According to MACE-MPA-0 (machine-learned potential), Hg2ZnTe3 [P3m1] has a volume of 34.5 Å^3/atom.
At the MACE-MPA-0 (machine-learned potential) level, Rb2Pd3Te4 [Fddd] (+3% uniaxial strain along [100]) shows a volume of 32.1 Å^3/atom.
At the MACE-MPA-0+D3(BJ) (machine-learned potential) level, InAlSb2 [#115] shows a volume of 31.6 Å^3/atom.
According to GGA-PBE, SnGeSeTe [#99] (+1.5% [100] uniaxial strain) has a volume of 29.7 Å^3/atom.
At the MACE-MPA-0 (machine-learned potential) level, GeHf3O8 [#65] shows a volume of 12.0 Å^3/atom.
At the GGA-PBEsol level, In2GaSbAs2 [#156] shows a volume of 28.5 Å^3/atom.
According to LDA, WSnSe4 [P-6m2] has a volume of 22.0 Å^3/atom.
At the MACE-MPA-0+D3(BJ) (machine-learned potential) level, HfZrO4 (HZO) [#115] shows a volume of 11.3 Å^3/atom.
At the GGA-PBE level, FeAl2O4 (iron aluminate) [#227] (+2% [110] uniaxial strain) shows a volume of 9.9 Å^3/atom. Experiment gives unstrained FeAl2O4 (Fd-3m) a volume of 9.69 Å³/atom (diffraction).
At the GGA-PBEsol level, Cs2ZnSeSO6 [#166] (R-3m ordered phase, 100% dissimilar pairs) shows a volume of 16.9 Å^3/atom.
At the GGA-PBE level, 3C-silicon carbide [#216] (under 10 GPa) shows a volume of 10.1 Å^3/atom. In experiments on SiC (F-43m) at ambient pressure, the volume is 10.35 Å³/atom (diffraction).
At the PET-OMAD-S (machine-learned potential) level, Ru2PtNi [#10] (under 6 GPa) shows a volume of 12.9 Å^3/atom.
At the PET-OMAD-S (machine-learned potential) level, RbBSe3 [P21/c] (-0.8% biaxial strain in the (100) plane) shows a volume of 26.3 Å^3/atom. As measured, unstrained RbBSe3 (P21/c) has a volume of 26.77 Å³/atom (diffraction).
At the GGA-PBEsol level, KLi2CuS2 [#187] shows a volume of 17.6 Å^3/atom.
At the r²SCAN level, VGe2Sb [#160] shows a volume of 20.0 Å^3/atom.
At the GGA-PBEsol level, Li2MgIn [#225] shows a volume of 18.2 Å^3/atom.
At the GGA-PBEsol level, Cu2NiSn [#225] shows a volume of 13.3 Å^3/atom. In the lab, Cu2NiSn (Fm-3m) shows a volume of 13.26 Å³/atom (diffraction).
At the MACE-MPA-0 (machine-learned potential) level, Li3Hg [#225] (+1.6% equibiaxial strain in (110)) shows a volume of 18.1 Å^3/atom. Measurements on unstrained Li3Hg (Fm-3m) find a volume of 17.65 Å³/atom (diffraction).
According to PET-OMAD-S+D3(BJ) (machine-learned potential), demicheleite-(Br) (bismuth sulfobromide) [#62] (-2.4% [001] uniaxial strain) has a volume of 24.7 Å^3/atom. Experiment gives unstrained BiSBr (Pnma) a volume of 26.00 Å³/atom (diffraction).
At the SevenNet-l3i5 (machine-learned potential) level, CoFe [#166] shows a volume of 10.5 Å^3/atom. When CoFe (Pm-3m) is measured, the volume is 11.66 Å³/atom (diffraction).
At the PBE+D3(BJ) level, SeS2 (selenium disulfide) [#5] (C2 ordered phase, 33% dissimilar pairs) shows a volume of 23.8 Å^3/atom.
According to SevenNet-0 (machine-learned potential), ZrHf3O8 [Immm] has a volume of 12.9 Å^3/atom.
According to r²SCAN, cubic potassium tantalate (+0.8% equibiaxial strain in (111)) has a volume of 12.9 Å^3/atom. As measured, unstrained KTaO3 (Pm-3m) has a volume of 12.69 Å³/atom (298 K, diffraction).
At the PET-OMAD-S (machine-learned potential) level, RhSi [P21/c] (-0.75% biaxial strain in the (001) plane) shows a volume of 12.9 Å^3/atom. Measurements on unstrained RhSi (P21/c) find a volume of 13.04 Å³/atom (diffraction).
According to GGA-PBE, IrCoNi2Si4 [Pm] (+1.5% biaxial strain in the (001) plane) has a volume of 13.0 Å^3/atom.
According to PBE+D3(BJ), WS2 (tungsten disulfide) [#194] (-1% equibiaxial strain in (0001)) has a volume of 17.1 Å^3/atom. Experiment gives unstrained WS2 (P63/mmc) a volume of 17.68 Å³/atom (diffraction).
At the GGA-PBE level, W5GeSi9 [#42] (-2% equibiaxial strain in (001)) shows a volume of 13.4 Å^3/atom.
At the GGA-PBEsol level, PtPdTe4 [P21/c] (-1.2% uniaxial strain along [001]) shows a volume of 23.7 Å^3/atom.
At the LDA level, Al2CoCu [#123] (+1.6% [110] uniaxial strain) shows a volume of 11.7 Å^3/atom.
At the GGA-PBEsol level, B2 CuZr shows a volume of 16.8 Å^3/atom.
At the GFN1-xTB (tight binding) level, InGa5P3As3 [#6] (+1% [001] uniaxial strain) shows a volume of 23.5 Å^3/atom.
According to PBE+U, Rb2Fe2Zn4O7 [#136] has a volume of 14.2 Å^3/atom.